Calculated properties

We ran r2SCAN meta-GGA on monoclinic Zr2SnO5 [P2_1/c] and found that its volume is 13.7 Å³ per atom.
Measurements on Y2O3 (Ia-3) find a volume of 15.07 Å³/atom (298 K, diffraction). We ran r2SCAN meta-GGA on Gd2S3-type Y2O3 [Pnma] and found that its volume is 12.8 Å³ per atom.
When LaMgCu [P-62m] is calculated with r2SCAN meta-GGA, the volume is 23.9 Å³ per atom.
We ran r2SCAN meta-GGA on tetragonal Nb3VB4O16 [P-4m2] and found that its volume is 8.7 Å³ per atom.
We ran r2SCAN meta-GGA on rhombohedral K2Na2BeP2 [R-3m] and found that its volume is 28.0 Å³ per atom.
When Li2TlSn [Fm-3m] is calculated with r2SCAN meta-GGA, the volume is 20.4 Å³ per atom.
We ran r²SCAN+rVV10 on monoclinic HgSeO2F [P2_1/c] and found that its volume is 19.4 Å³ per atom.
When hexagonal HoScB4 [P6/mmm] is calculated with r2SCAN meta-GGA, the volume is 10.9 Å³ per atom.
We ran r2SCAN meta-GGA on wurtzite beryllium sulphide and found that its volume is 14.5 Å³ per atom.
When monoclinic WOSCl [C2] is calculated with r²SCAN+rVV10, the volume is 19.1 Å³ per atom.
We ran r²SCAN+rVV10 on cubic Rb2NaScI6 [Fm-3m] and found that its volume is 41.2 Å³ per atom.
Measurements on WO3 (P21/c) find a volume of 13.22 Å³/atom (diffraction). When hexagonal tungstic oxide (WO3) [P6mm] is calculated with r²SCAN+U, the volume is 15.2 Å³ per atom.
We ran r2SCAN meta-GGA on hexagonal SrCuP [P6_3/mmc] and found that its volume is 20.7 Å³ per atom.
We ran r²SCAN+rVV10 on orthorhombic TcOF5 [Pna2_1] and found that its volume is 12.9 Å³ per atom.
We ran r2SCAN meta-GGA on tetragonal KPtAg [P4/mmm] and found that its volume is 34.2 Å³ per atom.
When MgIn2Se4 [Imma] is calculated with r²SCAN+rVV10, the volume is 25.4 Å³ per atom.
We ran HSE06 hybrid DFT on rhombohedral Sr3SnSeS3 [R3m] and found that its volume is 28.4 Å³ per atom.
Experiment gives Rb2P3 (Fmmm) a volume of 31.77 Å³/atom (diffraction). When orthorhombic Rb2P3 [Fddd] is calculated with r2SCAN meta-GGA, the volume is 32.3 Å³ per atom.
We ran HSE06 hybrid DFT on orthorhombic KAgS [Cmcm] and found that its volume is 27.7 Å³ per atom.
When GaAsO4 (P3121) is measured, the volume is 13.61 Å³/atom (173 K, diffraction). We ran HSE06 hybrid DFT on tetragonal gallium orthoarsenate (GaAsO4) [I-4] and found that its volume is 16.8 Å³ per atom.
When cubic Tl2AgScF6 [Fm-3m] is calculated with r²SCAN+rVV10, the volume is 16.7 Å³ per atom.
As measured, AlO(OH) (Pnma) has a volume of 7.37 Å³/atom (diffraction). We ran r²SCAN+D4 on hexagonal aluminum oxide hydroxide (AlO(OH)) [P6_3mc] and found that its volume is 7.8 Å³ per atom.
We ran r2SCAN meta-GGA on Sn2SbSF5 [Pm] and found that its volume is 21.3 Å³ per atom.
We ran r2SCAN meta-GGA on monoclinic holmium niobate (HoNbO4) [C2/c] and found that its volume is 12.1 Å³ per atom.